{"formula": "SrLi2SiTe4", "sg": "I-42m", "case": "+2.4% biaxial strain in the (001) plane, other dimensions held", "xc": "MACE-MPA-0 (machine-learned potential)", "remark": "without LO-TO splitting", "maximum zone-center phonon frequency (no LO-TO splitting) [cm^-1]": 307}
{"formula": "orthorhombic GeSc3Te2", "sg": "No. 71", "xc": "r2SCAN meta-GGA", "lowest q = 0 optical phonon frequency ν_opt (minus sign if imaginary) [cm^-1]": 77.41}
{"formula": "orthorhombic S", "sg": "No. 67", "xc": "HSE06+D3", "calculated density [g cm⁻³]": 2.044, "average nearest-neighbor distance [Å]": 1.860, "lattice constant a [Å]": 3.849, "lattice parameter b [Å]": 10.10, "lattice constant c [Å]": 5.357, "average distance from the S site to its first coordination shell [Å]": 1.860, "lab value": "S (S8 molecular solid, Fddd): density 2.07 g/cm³ (298 K)"}
{"formula": "Cu2CrS4", "sg": "P-42m", "case": "-2% biaxial strain in the (001) plane", "xc": "DFT-LDA", "volume [Å³/atom]": 18.0}
{"formula": "trigonal PtS8SnZr2", "sg": "No. 156", "case": "fixed Ti2SnPtS8 cell", "xc": "HSE06 hybrid DFT", "calculated min. direct gap [eV]": 1.992}
{"formula": "tetragonal Ag2GeMgTe4", "sg": "No. 121", "case": "fixed K2MgGeTe4 cell", "xc": "DFT (PBEsol)", "density of states within about 0.2 eV of the Fermi energy [states/eV per atom]": 0.125}
{"formula": "tetragonal LaPb2PdSi", "sg": "No. 107", "xc": "HSE06 hybrid DFT", "lowest q = 0 optical phonon frequency ν_opt (minus sign if imaginary) [cm^-1]": 57.14}
{"formula": "cubic MnPbPd2", "sg": "No. 225", "case": "fixed MnPd2Sn cell", "xc": "DFT-LDA", "density of states within about 0.2 eV of the Fermi energy [states/eV per atom]": 0.531, "average Fermi velocity [10⁵ m/s]": 5.592, "spin polarisation in the vicinity of the Fermi level [%]": -16.96, "largest single-site spin moment (m_max) [μ_B]": 3.784}
{"formula": "cubic AsAuSr2", "sg": "No. 225", "case": "fixed Ca2AuAs cell", "xc": "r2SCAN meta-GGA", "lowest q = 0 optical phonon frequency ν_opt (minus sign if imaginary) [cm^-1]": 89.32}
{"formula": "trigonal Be3SeTe5Zn3", "sg": "No. 156", "xc": "DFT-LDA", "hole effective mass (harmonic mean over directions) [m_e]": 0.309}
{"formula": "cubic C", "sg": "No. 227", "case": "+3% biaxial strain parallel to (110)", "xc": "GFN1-xTB (tight binding)", "volume [Å³/atom]": 5.9, "lab value": "unstrained C (Fd-3m): volume 5.67 Å³/atom (323 K, diffraction)"}
{"formula": "rhombohedral BaO3Ti", "sg": "No. 160", "xc": "OFR2", "calculated band-gap energy [eV]": 2.39, "lab value": "BaO3Ti (tetragonal perovskite): band gap 3.2 eV (approximate value)"}
{"formula": "Zn7S2Se3Te2", "sg": "R3m", "xc": "r2SCAN meta-GGA", "lowest q = 0 optical phonon frequency ν_opt (minus sign if imaginary) [cm^-1]": 28.19}
{"formula": "tetragonal ordered Cs0.5Na0.5I", "sg": "No. 129", "xc": "r2SCAN+D4", "hole effective mass (harmonic mean over directions) [m_e]": 0.934}
{"formula": "RhCu3", "sg": "Pmm2", "xc": "r2SCAN meta-GGA", "volume [Å³/atom]": 12.2}
{"formula": "MgY2HfO6", "sg": "R-3", "xc": "DFT (PBEsol)", "C13 [GPa]": 39.43, "C33 [GPa]": 125.1, "C44 [GPa]": 48.79, "Poisson's ratio (Hill)": 0.245, "aggregate compressional wave velocity VP [km/s]": 5.710, "transverse sound velocity vt of the polycrystalline aggregate [km/s]": 3.320}
{"formula": "triclinic S2Se3TeTi3", "sg": "No. 1", "xc": "rVV10", "formation energy [eV per atom]": -1.13}
{"formula": "tetragonal Cu2MnSe4Si", "sg": "No. 121", "case": "+1.6% biaxial strain parallel to (001)", "xc": "HSE06 hybrid DFT", "lowest q = 0 optical phonon frequency ν_opt (minus sign if imaginary) [cm^-1]": 57.81}
{"formula": "hexagonal CuLaO2", "sg": "No. 194", "xc": "HSE06 hybrid DFT", "lowest q = 0 optical phonon frequency ν_opt (minus sign if imaginary) [cm^-1]": 31.47}
{"formula": "B2 AgSc", "xc": "PET-OMAD-S (machine-learned potential)", "compression modulus [GPa]": 86}
{"formula": "orthorhombic AlIn4P4Sb", "sg": "No. 44", "case": "-0.75% [010] uniaxial strain", "xc": "r2SCAN+rVV10", "calculated min. direct gap [eV]": 0.684}
{"formula": "tetragonal Cu6TaVZn4", "sg": "No. 139", "xc": "r2SCAN meta-GGA", "remark": "without LO-TO splitting", "maximum zone-center phonon frequency (no LO-TO splitting) [cm^-1]": 280}
{"formula": "trigonal GePb2Se2Te", "sg": "No. 156", "xc": "CAM-B3LYP", "remark": "doubtful: it relaxed to a cell whose proportions differ from the given one's by over 8%", "calculated band-gap energy [eV]": 3.27}
{"formula": "monoclinic La6N2O2S3Se", "sg": "No. 8", "xc": "DFT (PBEsol)", "mean high-frequency relative permittivity": 6.452, "long-wavelength refractive index n∞ averaged over polarisation directions": 2.540}
{"formula": "hexagonal Cu2GaZr", "sg": "No. 194", "case": "fixed ZrCu2Sn cell", "xc": "HSE06 hybrid DFT", "calculated band-gap energy [eV]": 0.00}
{"formula": "rhombohedral As4CdGa4S", "sg": "No. 160", "case": "fixed ZnGa4As4S cell", "xc": "HSE06 hybrid DFT", "calculated min. direct gap [eV]": 1.667}
{"formula": "Ag5BrI4", "sg": "I4/mmm", "xc": "HSE06 hybrid DFT", "calculated band-gap energy [eV]": 1.86}
{"formula": "TiRh2Al", "sg": "Fm-3m", "xc": "r2SCAN meta-GGA", "lowest q = 0 optical phonon frequency ν_opt (minus sign if imaginary) [cm^-1]": 155.8}
{"formula": "cubic IrMgRuSn", "sg": "No. 216", "xc": "TM", "volume [Å³/atom]": 15.4}
{"formula": "monoclinic CdMg2OS2", "sg": "No. 8", "xc": "MACE-MPA-0 (machine-learned potential)", "formation energy [eV per atom]": -1.43}
{"formula": "hexagonal ordered Ba0.5Ca0.5As", "sg": "No. 187", "case": "+1% [1-100] uniaxial strain", "xc": "PET-OMat-S+D3(BJ) (machine-learned potential)", "lowest q = 0 optical phonon frequency ν_opt (minus sign if imaginary) [cm^-1]": 82.68}
{"formula": "rhombohedral CaISeTl", "sg": "No. 160", "xc": "r2SCAN+rVV10", "electron effective mass [m_e]": 1.23}